A sheet of Sb2S3 (+4.8% uniaxial strain along a shortest lattice vector, other dimensions held) was studied in PBEsol, where its EA equals 5.59 eV. MgSiP₂ (magnesium silicon phosphide) (R3̄m, rhombohedral) was studied in PBE, where its DOS at the Fermi level equals 0.413 states/eV per atom and its Fermi-surface average of vF equals 8.307 10⁵ m/s. Co₂Cu₃Al₅ (P4/mmm, tetragonal) was studied in PBE, where its largest on-site spin moment equals 0.409 μB. Within PBE, InGaAlAs₃ (P3m1, trigonal) is found to have a K0 of 55 GPa. Within optB88-vdW, ordered ZnTe₀.₂₅Se₀.₇₅ (R3m, rhombohedral) is found to have a C13 of 38.71 GPa, a C33 of 99.69 GPa and a C44 of 17.44 GPa. SrAl₂HfO₆ (P4/mmm, tetragonal) was studied in r²SCAN+rVV10, where its atomic volume equals 9.9 Å3/atom. delta-molybdenum mononitride (P6₃mc, hexagonal) was studied in r²SCAN+D3(BJ), where its density of states within about 0.4 eV of the Fermi energy equals 0.365 states/eV per atom and its total-energy difference E − E_P63/mmc equals -10.45 meV/atom. Cd4S2SeTe (P4mm) was studied in rev-vdW-DF2, where its formation energy equals -0.45 eV atom⁻¹. When GeO2 (P42/mnm) is measured, the volume is 9.23 Å³/atom (diffraction). Within MACE-MPA-0 (machine-learned potential), alpha-cristobalite germania is found to have an atomic volume of 16.1 Å3/atom. ε-iron (ε_biax = +1.5% in the (0001) plane) was studied in optB88-vdW, where its lowest zone-center optical phonon frequency (negative if imaginary) equals 213.9 cm^-1. In experiments on Ba2BiTaO6 (R-3), the band gap is 3.2 eV (film, 40 nm, optical absorption). Within PBE, Ba₂BiTaO₆ (Pmm2, orthorhombic) (+4.5% (001) biaxial strain, out-of-plane dimension fixed) is found to have a calculated band gap of 2.19 eV. Within PET-OMat-S (machine-learned potential), Ti₆GaPb (P6̄m2, hexagonal) is found to have a C44 of 41.60 GPa.